TiSiC2 (Cm, no. 8) (+1.6% biaxial strain parallel to (001), zero out-of-plane strain) was studied in r²SCAN (remark: doubtful), where its m_e* equals 0.64 m₀. Within PBEsol, ilmenite sodium antimonate (ε_biax = +1% in the (0001) plane) is found to have a perpendicular strain ε_⊥ along the (0001) normal of -0.598 %. rutile-type manganese(II) fluoride (ε_biax = +1.2% in the (001) plane) was studied in MACE-MPA-0 (machine-learned potential) (remark: not the ground state), where its minimum optical phonon frequency ω_min at the Γ point (imaginary modes negative) equals 72.57 1/cm. YbH2 (Pnma) (-1% uniaxial strain along [100]) was studied in PBEsol, where its low-frequency dielectric constant equals 9.2. Within PBE, cadmium scandium telluride (CdSc4Te7) (P-3m1, no. 164) (remark: doubtful: it includes the strain energy of another functional's geometry) is found to have an E_f of -1.01 eV per atom. ordered In0.5Al0.5BN2 (P3m1, no. 156) was studied in PW91, where its m_e* equals 0.48 m₀. lithium orthogermanate (Cmcm, no. 63) was studied in vdW-DF-cx (remark: doubtful: it includes the strain energy of another functional's geometry), where its E_f equals -2.06 eV per atom. Within r²SCAN, titanium iridium niobium oxide (TiIr2NbO8) (Cmmm, no. 65) (at p = 4 GPa) is found to have a volume of 10.9 A^3/atom. Within PBEsol, cesium copper bismuth chloride (Cs2CuBiCl6) (P4/mmm, no. 123) is found to have a density of 4.306 g/cm^3, a mean NN distance of 2.731 angstrom, a unit-cell edge length a of 5.341 angstrom, a c-axis length of 10.15 angstrom and a ⟨d⟩ from the Cu site to its 6 NNs of 2.572 angstrom. Within PBE, sodium lanthanum vanadium oxide (NaLaVO4) (I4mm, no. 107) (ferromagnetic (110) planes stacked antiferromagnetically) is found to have a magnetic moment per atom of 0.00 μ_B/atom. Within PBEsol, HfSiO4 (C2) (at 4 GPa) is found to have a volume of 13.8 A^3/atom. As measured, HfSiO4 (I41/amd) at ambient pressure has a volume of 10.73 Å³/atom (diffraction). Td-tungsten ditelluride (+1.5% shear deformation between [010] and [100]) was studied in r2SCAN+D3(BJ), where its electronic DOS in a window of about ±0.4 eV centered on the Fermi energy equals 0.245 states/eV per atom.